Simulation summary

- MoAl₁₂ [Im3̄], -1% axial strain in the [111] direction: PBEsol volume 16.4 Å³ per atom
- strontiofluorite (SrF₂), -2.25% biaxial (001) strain at constant perpendicular cell length: PBE0 computed smallest direct gap 10.13 eV
- TiWCu₃Ni₃ [Pmm2]: PET-OMat-S (machine-learned potential) (remark: without LO-TO splitting) top optical phonon 261 cm⁻¹
- CuZr [Cm], -2% (010) biaxial strain: PBEsol computed band gap 0.00 eV
- CSi₉ [Cm], -3.6% axial strain in the [001] direction: SevenNet-0 (machine-learned potential) volume 17.7 Å³ per atom
- Mn3Co [P4/mmm]: PBE (remark: doubtful) density of states within about 0.2 eV of the Fermi level 0.939 states/eV per atom, mean Fermi velocity 2.091 10⁵ m/s, spin polarisation near the Fermi level 67.58 %, largest spin moment on one atom 2.710 μB
- Hf₃PtS₈ [P2/m]: SevenNet-l3i5+D3(BJ) (machine-learned potential) (remark: without LO-TO splitting) top optical phonon 340 cm⁻¹
- beta-InSe: PBE+D3(BJ) energy of formation -0.48 eV per atom [expt.: InSe (R3m): formation enthalpy -118 kJ/mol (powder, 298 K, standard enthalpy from Barin's thermochemical tables)]